Formula & Symmetry & Case & Method & Remark & Result & experiment \\
\hline
TaW$_2$Se$_4$Te$_2$ & No. 156 & - & HSE06 & doubtful: it includes the strain energy of another functional's geometry & formation energy -0.49 eV per atom & - \\
YIn$_2$AlN$_4$ & No. 123 & - & r²SCAN & - & electron effective mass m* 0.10 m_0 & - \\
S & I4/mmm & - & rev-vdW-DF2 & - & bulk modulus B$_0$ 28 GPa & S (orthorhombic, Fddd): bulk modulus 7.7 GPa \\
chalcopyrite silver aluminium selenide & - & +1% biaxial strain in the (001) plane & HSE06 & - & cell length a 6.067 angstrom; length of lattice vector c 10.81 angstrom; theoretical density 4.886 g/cm^3; average nearest-neighbor distance 2.471 angstrom; minimum distance from Ag to its nearest neighbors 2.686 angstrom; first-shell Ag bond distance (max.) 2.686 angstrom & unstrained AgAlSe2 (I-42d): a = 5.968 Å; unstrained AgAlSe2 (chalcopyrite, I-42d): density 5.07 g/cm³ (X-ray) \\
Sr3WO6 & Fm-3m & - & r²SCAN & - & theoretical density 5.829 g/cm^3; average nearest-neighbor distance 2.181 angstrom; cell length a 8.520 angstrom; mean first-shell distance at the Sr site 2.884 angstrom & - \\
ScTa6Nb2 & P-3m1 & - & HSE06 & doubtful & density of states within about 0.2 eV of the Fermi energy 0.797 states/eV per atom & - \\
B2PAs & R3m & -2.4% biaxial strain in the (10-10) plane & GLLB-SC & - & hole effective mass m$_h$* harmonically averaged over directions 0.258 m_0 & - \\
KUCuS$_3$ & No. 63 & +0.5% uniaxial strain along [001] & HSE06 & - & total magnetic moment per atom 0.33 μ_B/atom & - \\
VMn$_2$Sn & No. 123 & - & TM & doubtful & density of states within about 0.2 eV of the Fermi energy 0.529 states/eV per atom; average v$_F$ 3.251 10⁵ m/s; near-E$_F$ spin polarization -10.36 %; maximum local spin moment 2.166 Bohr magnetons & - \\
NiAs-type molybdenum mononitride & No. 194 & - & LDA & - & average volume per atom 9.6 Å³/atom & MoN (P63mc): volume 10.01 Å³/atom (diffraction) \\
Co$_2$Al$_3$ & No. 164 & - & r²SCAN & - & average volume per atom 13.3 Å³/atom & - \\
Cd$_2$Zn$_8$Se$_3$STe$_6$ & No. 6 & - & HSE06 & - & calculated band gap 1.02 eV & - \\